First-principles data

formula & symmetry & system & method & remark & magnetic moment [μB/atom] & experimental value \\
\hline
Ru$_2$CoPt$_4$Cu & P4/mmm, tetragonal & (001) biaxial strain, ε = -1% & HSE06 & - & 0.99 & - \\
Er$_2$CCl$_2$ & P-3m1, trigonal & - & LDA & - & 1.20 & - \\
Co$_5$PdGe$_3$ & Amm2, orthorhombic & - & LDA & - & 0.39 & - \\
Sr$_2$Cu$_2$CoO$_2$Se$_2$ & I4/mmm, tetragonal & - & LDA & - & 0.23 & - \\
Pt$_7$Ni & Fm-3m, cubic & uniaxial strain ε = -3% along [111] & LDA & - & 0.18 & - \\
L12 FePt$_3$ & - & uniaxial strain ε = +0.8% along [111] & PBEsol & not the ground state & 1.07 & unstrained Fe0.25Pt0.75 (alloy, Fm-3m): saturation moment per atom 0.94 μB (4.2 K, magnetization) \\
CeFeSi & P4/nmm, tetragonal & biaxially strained by +2.25% in the (001) plane, cell otherwise fixed & PBEsol & - & 0.08 & - \\
LaMnP$_2$ & R-3m, rhombohedral & - & PBEsol & - & 0.49 & - \\
Fe$_7$Pb & I4/mmm, tetragonal & - & PBEsol & - & 2.03 & - \\
NbMnGa & I4mm & - & PBEsol & doubtful & 0.07 & - \\
MgMn$_2$GeO$_6$ & R3, rhombohedral & in the MgMn$_2$SnO$_6$ lattice & r2SCAN & - & 0.80 & - \\
MnIrO$_4$ & P2/m, monoclinic & (100) biaxial strain, ε = -2% & r2SCAN & doubtful & 0.34 & - \\
GdNbO4 & I41/a & +2.4% biaxial strain in the (001) plane & PBEsol & - & 1.17 & - \\
Pb2Rh2U & I4/mmm & - & PBEsol & - & 0.00 & - \\
CrTi$_2$NbN$_4$ & I-4m2, tetragonal & - & r2SCAN & - & 0.37 & - \\
PuGa & Pm-3m, cubic & - & r2SCAN+SOC & - & 2.63 & - \\
L10 CoPt & P4/mmm & - & PBEsol+SOC & - & 1.08 & net moment 1.2 μB/atom \\
CsNiO$_2$ & Cmcm, orthorhombic & spins antiparallel between neighbouring (010) planes & PBEsol+SOC & - & 0.00 & - \\
MgMnW2O8 & P2, No. 3 & ↑↑↓ & HSE06 & - & 0.14 & - \\
MnFe$_4$Pt$_3$Pd$_4$ & Pmmm, orthorhombic & in the MnFe$_4$Pt$_3$Ni$_4$ lattice & rMS-RPBEl & - & 1.50 & - \\
K$_2$VFCl$_4$ & P4/mmm, tetragonal & - & LDA & - & 0.25 & - \\
TaCo2 & Fd-3m & +1.5% biaxial strain in the (001) plane & HSE06 & - & 1.41 & - \\
B2 CoFe & Pm-3m & - & LDA & - & 2.16 & saturation moment per atom 2.4 μB (nearly complete atomic order) \\
Ni$_3$Ag & Pmm2, orthorhombic & - & WC & - & 0.41 & - \\